| Compound | Space group | System | Method | Result | observed |
|---|---|---|---|---|---|
| As1 Ga2 In1 Sb2 | P3m1, No. 156 | - | DFT-PBEsol | lattice parameter a 4.316 angstrom; cell length c 10.62 angstrom; density 5.551 g/cc; average nearest-neighbor distance ⟨d_NN⟩ 2.618 angstrom; minimum distance from As to its nearest neighbors 2.587 angstrom; first-shell As bond distance (max.) 2.624 angstrom | - |
| Ba1 O3 Pb1 | Imma, No. 74 | ε_[100] = +0.5%, uniaxial | DFT-r2SCAN | lattice parameter a 6.083 angstrom; b-axis lattice constant 8.538 angstrom; cell length c 6.119 angstrom; density 8.204 g/cc; average nearest-neighbor distance ⟨d_NN⟩ 2.278 angstrom; minimum distance from Pb to its nearest neighbors 2.173 angstrom | Ba1 O3 Pb1 (Imma): a = 6.007, b = 8.476, c = 6.063 Å (diffraction, on the paper's own axes); unstrained Ba1 O3 Pb1 (perovskite, Pm-3m): density 8.3 g/cm³ |